DFT results

Calculations on TaVO5 [I4mm] (at 8 GPa) with rVV10 yield a computed smallest direct gap of 0.292 eV.
Calculations on hexagonal tungstic oxide [P6/mmm, #191] with LDA yield a computed smallest direct gap of 1.252 eV. Experimentally, WO3 (P21/c) has a smallest direct gap of 3.5 eV (direct optical gap, photoelectrochemical).
With GGA-PBEsol, we obtain for SnPSe3 [P2_1/c, #14] a computed smallest direct gap of 1.382 eV. In the lab, SnPSe3 (P21/c) shows a band gap of 1.73 eV (single crystal).
Calculations on In3Ag5O4 [Cm, #8] with revPBE (remark: doubtful: the gap is so narrow that the bands may be crossed or inverted) yield a computed smallest direct gap of 0.264 eV.
With GW (G0W0 from PBE), we obtain for Mg2ZnO3 [I4/mmm, #139] ((001) plane strained biaxially by +1.6%) a computed smallest direct gap of 5.178 eV.
With HSE06@PBE, we obtain for NaYO2 (sodium yttrium oxide) [I4_1/amd, #141] a computed smallest direct gap of 5.803 eV.
Calculations on Ga2AlSb3 [I-4m2] with GGA-PBEsol yield a computed smallest direct gap of 0.372 eV.
Calculations on baddeleyite-type hafnium dioxide with SCAN yield a computed smallest direct gap of 4.599 eV. In the lab, it shows a smallest direct gap of 5.61 eV (monoclinic, powder, 300 K, diffuse reflectance).